Task: estimate the HSE06 result for Ba$_2$(HF$_2$)(PF$_6$)F$_2$ in No. 2.
Answer: calculated band gap 8.38 eV

Task: estimate the HSE06 result for Rb2MoS4 in Pnma.
Answer: calculated band gap 2.29 eV

Task: estimate the HSE06 result for ordered YTe$_{0.5}$Se$_{0.5}$ in No. 160.
Answer: calculated band gap 0.00 eV

Q: What does r2SCAN give for Sc$_3$Sn in No. 221?
A: The calculated band gap is 0.00 eV.

Task: estimate the HSE06 result for Tl4Pu3ZrS8 in R-3m.
Answer: calculated band gap 0.00 eV

Task: estimate the HSE06 result for Cm$_2$O$_2$(SO$_4$) in No. 15.
Answer: calculated band gap 5.94 eV

Task: estimate the HSE06 result for Tl$_5$CoCl$_8$ in No. 119.
Answer: calculated band gap 1.16 eV

Q: What does r2SCAN give for LaIr$_4$B$_4$ in No. 86?
A: The calculated band gap is 0.00 eV.

Q: What does HSE06 give for La$_2$AuAlTe$_5$ in No. 36?
A: The calculated band gap is 0.89 eV.

Q: What does r2SCAN give for ZrAu3Al2 in P63/mmc?
A: The calculated band gap is 0.00 eV.

Q: What does HSE06 give for Rb2PbMgF6 in Fm-3m?
A: The calculated band gap is 6.58 eV.

Q: What does r2SCAN+rVV10 give for C$_{18}$H$_{28}$N$_4$O$_2$S$_2$Si in No. 2?
A: The calculated band gap is 3.13 eV.

Q: What does HSE06 give for PrNdZn$_2$Sb$_2$O$_2$ in No. 99 (remark: 4f levels left out)?
A: The calculated band gap is 0.78 eV.

Q: What does HSE06 give for chromic bromide (CrBr$_3$) in No. 148?
A: The calculated band gap is 2.98 eV.
As measured, it has an optical gap of 1.68 eV (4.2 K, optical absorption).

Task: estimate the HSE06 result for hilgardite-1A (Ca$_2$B$_5$O$_9$Cl·H$_2$O) in No. 1.
Answer: calculated band gap 6.92 eV

Task: estimate the HSE06 result for Lu$_2$Au$_2$Sn in No. 136.
Answer: calculated band gap 0.00 eV